DFT results

* wurtzite aluminum nitride (space group P6_3mc), biaxially strained by -1% in the (0001) plane: GW (G0W0 from PBE) computed minimum vertical band gap 5.932 eV; vs experiment: unstrained AlN (wurtzite, P63mc): band gap 6.2 eV (300 K, direct)
* Li2O (lithium oxide) (space group Fm-3m): PBE0@PBE computed minimum vertical band gap 7.794 eV
* rock-salt CaS (space group Fm-3m), at 2 GPa: HSE06@PBE computed minimum vertical band gap 4.348 eV; vs experiment: CaS (NaCl structure, Fm-3m) at ambient pressure: smallest direct gap 5.34 eV (2 K, at X)
* MgGeN2 (space group P3m1): PBEsol computed minimum vertical band gap 0.240 eV; vs experiment: MgGeN2 (Pna21): band gap 4.28 eV (film, optical transmittance)
* CuInTe2 (copper indium telluride) (space group I-42d), under 6 GPa pressure: PBEsol0 computed minimum vertical band gap 1.497 eV; vs experiment: CuInTe2 (I-42d) at ambient pressure: band gap 0.96 eV (approximate)
* BeTe (space group F-43m): PBEsol computed minimum vertical band gap 3.625 eV; vs experiment: smallest direct gap 4.1 eV (298 K)
* CaMg2Bi2 (space group P-3m1): r2SCAN+D3(BJ) computed minimum vertical band gap 1.279 eV
* LiPN2 (space group I-42d), -1% uniaxial strain along [100]: AM05 computed minimum vertical band gap 4.567 eV
* Mg2 Sb2 Sr1 (space group P-3m1), with the lattice vectors of CaMg2Sb2: WC computed minimum vertical band gap 1.426 eV
* Al1 Ca1 H1 Si1 (space group P3m1), biaxially strained by -1% in the (0001) plane: GW (G0W0 from PBE) computed minimum vertical band gap 1.719 eV
* Al2 As1 P1 (space group P3m1): HSE06@PBE computed minimum vertical band gap 2.697 eV
* Al3 As2 P1 (space group P3m1): HSE06+D3(BJ) computed minimum vertical band gap 3.010 eV